| crystal | symmetry | system | theory | remark | result | expt. |
|---|---|---|---|---|---|---|
| BaPtAu<sub>4</sub> | Cmmm, No. 65 | 4 GPa | DFT (LDA) | - | lowest zone-centre optic mode frequency (negative when imaginary) 55.46 cm-1 | - |
| AgIr<sub>7</sub> | P4/mmm, No. 123 | under biaxial strain of -1.5% in the (110) plane | DFT (r2SCAN) | - | lowest zone-centre optic mode frequency (negative when imaginary) 51.60 cm-1 | - |
| Ti2TaMoNb2C6 | C2 | -1.5% biaxial strain in the (001) plane, other dimensions held | DFT (PBEsol) | - | lowest zone-centre optic mode frequency (negative when imaginary) 122.2 cm-1 | - |
| Fe<sub>2</sub>Zn<sub>2</sub>Ge | P-3m1, No. 164 | - | HSEsol | - | lowest zone-centre optic mode frequency (negative when imaginary) 25.45 cm-1 | - |
| tin(IV) sulfide | Pbca, No. 61 | at the lattice parameters of ZrS<sub>2</sub> | PET-MAD-S 1.6 (machine-learned potential) | - | lowest zone-centre optic mode frequency (negative when imaginary) 51.35 cm-1 | - |
| Ru5Ni | P-6m2 | at 10 GPa | DFT (PBEsol) | - | lowest zone-centre optic mode frequency (negative when imaginary) 87.42 cm-1 | - |
| HfRu<sub>2</sub>P<sub>2</sub> | I4/mmm, No. 139 | - | DFT (PBEsol) | - | lowest zone-centre optic mode frequency (negative when imaginary) 80.02 cm-1 | - |
| nickel monoaluminide | P6<sub>3</sub>/mmc, No. 194 | - | DFT (PBEsol) | - | lowest zone-centre optic mode frequency (negative when imaginary) 215.5 cm-1 | - |
| LaYMo2N6 | Amm2 | -2.25% biaxial strain in the (010) plane, other dimensions held | DFT (PBEsol) | - | lowest zone-centre optic mode frequency (negative when imaginary) 85.60 cm-1 | - |
| rock-salt tin(II) telluride | Fm-3m, No. 225 | -2.25% uniaxial deformation along [001], cell otherwise fixed | DFT (LDA) | - | lowest zone-centre optic mode frequency (negative when imaginary) 31.20 cm-1 | - |
| Mg<sub>3</sub>TaRh<sub>4</sub> | R-3m, No. 166 | - | PET-MAD-S 1.6 (machine-learned potential) | - | lowest zone-centre optic mode frequency (negative when imaginary) 116.4 cm-1 | - |
| MnFe<sub>2</sub>Al | Fm-3m, No. 225 | - | hybrid DFT (HSE06) | not the ground state; doubtful | lowest zone-centre optic mode frequency (negative when imaginary) -344.4 cm-1 | - |
| LaIrAs | I4<sub>1</sub>md, No. 109 | - | DFT (r2SCAN) | - | lowest zone-centre optic mode frequency (negative when imaginary) 61.10 cm-1 | - |
| AgCuGa<sub>2</sub>O<sub>4</sub> | P-6m2, No. 187 | -3.6% biaxial strain parallel to (0001), zero out-of-plane strain | DFT (r2SCAN) | - | lowest zone-centre optic mode frequency (negative when imaginary) 37.16 cm-1 | - |
| PtAuGa | P6<sub>3</sub>/mmc, No. 194 | - | DFT (PBEsol) | - | lowest zone-centre optic mode frequency (negative when imaginary) 25.77 cm-1 | - |
| 4H-Ge | P63/mmc | -0.8% uniaxial strain along [11-20] | hybrid DFT (HSE06) | - | lowest zone-centre optic mode frequency (negative when imaginary) 52.29 cm-1 | - |
| monoclinic digallium triselenide | - | under biaxial strain of +3% in the (010) plane | DFT (r2SCAN) | - | lowest zone-centre optic mode frequency (negative when imaginary) 54.97 cm-1; mean electronic dielectric constant ε<sub>∞</sub> 6.860; zero-frequency electronic refractive index (directional average) 2.619 | unstrained Ga2Se3 (F-43m): refractive index = 2.7 (Wemple-DiDomenico fit to the index from reflectance below the gap); unstrained Ga2Se3 (phase not stated): electronic permittivity = 8.9 |
| Ba2Sr2AsSbCl2 | P2/m | - | DFT (r2SCAN) | - | lowest zone-centre optic mode frequency (negative when imaginary) -38.94 cm-1 | - |
| SrBi<sub>2</sub>O<sub>4</sub> | C2/m, No. 12 | - | rVV10 | - | lowest zone-centre optic mode frequency (negative when imaginary) 36.95 cm-1 | - |
| germanium carbide | P4<sub>2</sub>/mnm, No. 136 | at the lattice parameters of SiC | rev-vdW-DF2 | - | lowest zone-centre optic mode frequency (negative when imaginary) -81.20 cm-1 | - |
| Sn<sub>2</sub>TaSe<sub>4</sub>Te<sub>2</sub> | C2/m, No. 12 | under biaxial strain of +0.5% in the (001) plane | r2SCAN+D3(BJ) | - | lowest zone-centre optic mode frequency (negative when imaginary) -51.73 cm-1 | - |
| osmium(VIII) oxide | I-42m, No. 121 | 6 GPa | r2SCAN+D3(BJ) | - | lowest zone-centre optic mode frequency (negative when imaginary) 179.1 cm-1 | - |
| ZrTiMoN<sub>3</sub> | P312, No. 149 | - | PET-OMat-S (machine-learned potential) | - | lowest zone-centre optic mode frequency (negative when imaginary) 129.9 cm-1 | - |
| ordered Hf<sub>0.25</sub>Zr<sub>0.75</sub> | Pmm2, No. 25 | - | PET-OMAD-S (machine-learned potential) | - | lowest zone-centre optic mode frequency (negative when imaginary) 68.00 cm-1 | - |
| ordered Cd<sub>0.6</sub>Zn<sub>0.4</sub>Te | R3m, No. 160 | uniaxially strained by +3% along [11-20] | hybrid DFT (HSE06) | - | lowest zone-centre optic mode frequency (negative when imaginary) 23.48 cm-1 | - |
| PbCd2ZnSe4 | Pm | - | DFT (PBEsol) | - | lowest zone-centre optic mode frequency (negative when imaginary) 18.53 cm-1 | - |
| Ta<sub>5</sub>Pt | C2/m, No. 12 | under biaxial strain of +0.75% in the (100) plane | EAM (force field) | - | lowest zone-centre optic mode frequency (negative when imaginary) 68.50 cm-1 | - |
| InGaAsP | P-4m2 | -1.5% uniaxial strain along [001] | DFT (r2SCAN) | - | lowest zone-centre optic mode frequency (negative when imaginary) 52.30 cm-1 | - |
| InAl<sub>2</sub>As<sub>2</sub>Sb | Pm, No. 6 | at the lattice parameters of GaAl<sub>2</sub>As<sub>2</sub>Sb | DFT (r2SCAN) | - | lowest zone-centre optic mode frequency (negative when imaginary) 22.43 cm-1 | - |
| ordered ZnS<sub>0.25</sub>Se<sub>0.25</sub>Te<sub>0.5</sub> | R3m, No. 160 | - | PET-OMat-S (machine-learned potential) | - | lowest zone-centre optic mode frequency (negative when imaginary) 35.15 cm-1; average lattice thermal conductivity at 300 K 6.131 W/(m·K); 300 K lattice thermal conductivity (LTC) transverse to the c axis 6.564 W/(m·K); Tr(κ<sub>L</sub>)/3 at 300 K with zero isotopic mass variance 6.294 W/(m·K) | - |
| germanium diselenide | P4<sub>1</sub>2<sub>1</sub>2, No. 92 | - | DFT (LDA) | - | lowest zone-centre optic mode frequency (negative when imaginary) 37.22 cm-1 | - |
| Pd<sub>4</sub>PtAg<sub>4</sub> | I4/mmm, No. 139 | uniaxially strained by +2% along [001] | PET-OMat-S (machine-learned potential) | - | lowest zone-centre optic mode frequency (negative when imaginary) 92.61 cm-1 | - |